At the BEEF-vdW level, TiW$_2$C$_2$ in #71 shows a volume of 12 Å3/atom.
At the r2SCAN+rVV10 level, Y2AlGaO4S2 in I4mm shows a heat of formation of -2.9 eV atom⁻¹.
At the HSE12s level, BaZnIn$_2$Ge in #44 shows a theoretical band gap of 0.0 eV.
According to PET-OMAD-S (machine-learned potential), Sc$_2$InY$_2$N$_5$ in #107 has a frequency of the lowest Γ-point optical mode (negative values denote imaginary frequencies) of 91.87 cm^-1.
At the HSE03 level, YCl in R-3m shows a theoretical band gap of 0.0 eV.
According to DFT-PBEsol, HfCrPt4 in Pmmm (on the lattice of HfMoPt4) has a net magnetic moment μ of 0.3 μB per atom.
According to AM05, HfTaN$_2$ in #141 has a DOS within ~0.2 eV of E$_F$ of 0.382 states/eV per atom.
In experiments on unstrained CuO (monoclinic (tenorite), C2/c), the highest zone-centre phonon is 625 cm⁻¹ (powder, 300 K, Raman spectroscopy). At the DFT (r2SCAN) level, CuO in #131 ((100)-plane biaxial strain: +4.5%, cell clamped out of plane) (remark: without LO-TO splitting) shows a highest phonon wavenumber at q = 0 (without LO–TO splitting) of 440 cm^-1.